At the DFT-PBEsol level, a two-dimensional crystal of BiScSeTe2 (remark: doubtful: the k-points may have missed a band edge, or a crossing of bands) shows a computed band-gap energy of 0.67 eV.
According to DFT-PBEsol, ZrTiCo2Si4 [#6] (+2% (100) biaxial strain) has a lattice parameter a of 4.928 angstrom, a unit cell dimension b of 3.831 angstrom, a lattice parameter c of 5.764 angstrom, a crystallographic density D_x of 5.636 g cm⁻³, an average nearest-neighbor distance ⟨d_NN⟩ of 2.425 angstrom and a shortest center-to-vertex distance in the Co coordination polyhedron of 2.353 angstrom.
According to DFT-PBEsol, WMo2 [#69] (+4.5% strain along the [001] axis, no transverse cell relaxation) (remark: doubtful) has a total energy per atom referenced to zero strain of 39.25 meV atom⁻¹.
According to DFT-r2SCAN, B4AlNP4 [#160] has a formation energy of -0.65 eV per atom.
At the DFT-PBEsol level, TiVSiGe [#6] (+1.6% (010) biaxial strain, out-of-plane dimension fixed) shows an electronic density of states near the Fermi level (within about 0.2 eV) of 0.659 states/eV per atom, a ⟨v_F⟩ of 3.331 10⁵ m/s, a total energy per atom referenced to zero strain of 6.433 meV atom⁻¹ and an average in-plane normal stress (+ tensile, − compressive) of 4.386 GPa.
At the PET-MAD-S 1.6 (machine-learned potential) level, CaZn2PSb [#47] shows an arithmetic mean of the Voigt and Reuss shear moduli of 26.95 GPa, an E_VRH of 69.73 GPa, a Hill-averaged Poisson ratio of 0.294, a longitudinal acoustic velocity (polycrystalline average) of 4.414 km/s, a v_t (polycrystal) of 2.385 km/s and an elastic Debye temperature θ_D of 280.0 K.
According to r²SCAN+D3(BJ), AuHO [Aem2] (-2.4% biaxial strain in the (100) plane) has a directionally averaged hole effective mass (harmonic mean) of 0.421 mₑ, a total energy per atom referenced to zero strain of 3.609 meV atom⁻¹ and an average in-plane normal stress (+ tensile, − compressive) of -1.790 GPa.
According to DFT-PBE, ScZnAlO4 [#160] (+0.75% (0001) biaxial strain) (remark: doubtful) has a directionally averaged hole effective mass (harmonic mean) of 1.803 mₑ.
At the DFT-r2SCAN level, K4HgP2 [#166] shows a m_e* of 0.31 mₑ.
According to HSE06@PBE, lambda-Ta2O5 (under an applied pressure of 10 GPa) has a computed band-gap energy of 4.14 eV. In the lab, Ta2O5 (phase not stated) at ambient pressure shows a band gap of 4.0 eV.
At the WC level, Cs4ZnCl6 [#229] shows a directionally averaged hole effective mass (harmonic mean) of 2.750 mₑ.
At the DFT-PBEsol level, Ca2RuO4 [#64] (-0.75% axial strain in the [010] direction) shows an atomic volume of 12.2 Å^3/atom. In the lab, unstrained Ca2RuO4 (Pbca) shows a volume of 12.69 Å³/atom (diffraction).
According to DFT-PBEsol, BiCoO3 [#161] (+1% (0001) biaxial strain) (remark: doubtful: the average over energy may be far from the value at the Fermi level itself, and can even change the other way) has an electronic density of states near the Fermi level (within about 0.2 eV) of 0.329 states/eV per atom.
According to DFT-PBEsol, Pt5RuGe2Si [#6] (-1% (100) biaxial strain) has a computed band-gap energy of 0.00 eV.
According to DFT-r2SCAN, ZrSi5C4Ge2 [#146] has a crystallographic density D_x of 4.188 g cm⁻³, an average nearest-neighbor distance ⟨d_NN⟩ of 2.004 angstrom, a lattice parameter a of 5.928 angstrom, a lattice parameter c of 16.61 angstrom and an average nearest-neighbor distance at the 4-coordinate Zr site of 2.420 angstrom.
At the DFT-PBE level, GeSiN2O [#9] (+0.5% (100) biaxial strain) shows a maximum first-shell bond length around oxygen of 1.780 angstrom and a strain perpendicular to the (100) plane of -0.199 %.